DFT results

CdBr2, sheet, on the lattice of CdCl2
functional: PBEsol
lowest ω_opt(Γ) (< 0 if imaginary): 76.24 cm-1

CoFeMnNi₅ (Pmm2, no. 25)
functional: PBE
remark: doubtful: it includes the strain energy of another functional's geometry
E_f: -0.08 eV/atom

cubic Br₃CsPb, +2.4% uniaxial strain parallel to [110]
functional: GW (G₀W₀@PBEsol)
theoretical minimum direct energy gap: 2.723 eV

CdCo₇O₈ (Cm, no. 8)
functional: PBE+U
net magnetic moment μ: 0.19 μB/atom

GeSi₅W₃ (Cm, no. 8)
functional: PET-OMat-S (machine-learned potential)
E_f: -0.25 eV/atom

NbTiO4 (I-4m2), on the lattice of NbWO4
functional: PBE
N(E) within ~0.2 eV of EF: 0.549 states/eV per atom

Nb₂O₉SnSr₃ (P4/mmm, no. 123)
functional: MACE-MPA-0 (machine-learned potential)
remark: without LO-TO splitting
highest phonon wavenumber at q = 0 (without LO–TO splitting): 621 cm-1

ordered Ta₀.₅Nb₀.₅Sb (Imm2, no. 44)
functional: PET-MAD-S 1.6+D3(BJ) (machine-learned potential)
lowest ω_opt(Γ) (< 0 if imaginary): 104.2 cm-1

wurtzite GaN (P63mc), +3% biaxial strain in the (11-20) plane, other dimensions held
functional: PBEsol
lowest ω_opt(Γ) (< 0 if imaginary): 152.2 cm-1

wurtzite MgO (P63mc), +2% biaxial strain in the (11-20) plane
functional: PBEsol
average volume per atom: 12.1 Å³/atom
experiment: unstrained MgO (Fm-3m): volume = 9.28 Å³/atom (77 K, diffraction)

ordered Hf₀.₅Zr₀.₅Cl₄ (P2, no. 3), at 8 GPa
functional: HSE06
theoretical band-gap energy: 4.13 eV

Ho2O2Te (P-3m1), on the lattice of Ho2O2Se
functional: PBEsol
maximum local spin moment: 3.755 μ_B